ZnIn<sub>2</sub>SnO<sub>6</sub> (#146) | HSE06 hybrid DFT | theoretical bandgap energy: 2.97 eV
Ba3Sb2O (Pbam) | HSE06 hybrid DFT | theoretical bandgap energy: 0.91 eV
FeNiPt<sub>2</sub> (#123) | r2SCAN meta-GGA | theoretical bandgap energy: 0.00 eV
NaCuS<sub>2</sub> (#58) | HSE06 hybrid DFT | theoretical bandgap energy: 1.40 eV
CaMoO<sub>4</sub> (#216) | HSE06 hybrid DFT | theoretical bandgap energy: 6.05 eV [experimental value: CaMoO4 (I41/a): band gap 4.76 eV (single crystal, optical absorption edge)]
MnFeB (#12) | r2SCAN meta-GGA | theoretical bandgap energy: 0.00 eV
sulvanite-type Cu<sub>3</sub>TaTe<sub>4</sub> | HSE06 hybrid DFT | theoretical bandgap energy: 1.73 eV
Zr<sub>3</sub>NbC<sub>4</sub> (#166) | r2SCAN meta-GGA | theoretical bandgap energy: 0.00 eV
As<sub>2</sub>TeSe<sub>2</sub> (#12) | HSE06 hybrid DFT | theoretical bandgap energy: 1.11 eV [experimental value: As2TeSe2 (amorphous): optical gap 1.01 eV (optical absorption edge)]
BaMg4Au (Pmma) | HSE06 hybrid DFT | theoretical bandgap energy: 0.00 eV
AgSbS (Pnma) | HSE06 hybrid DFT | theoretical bandgap energy: 0.86 eV
SrLa<sub>2</sub>Ta<sub>2</sub>N<sub>6</sub> (#139) | r2SCAN meta-GGA | theoretical bandgap energy: 0.35 eV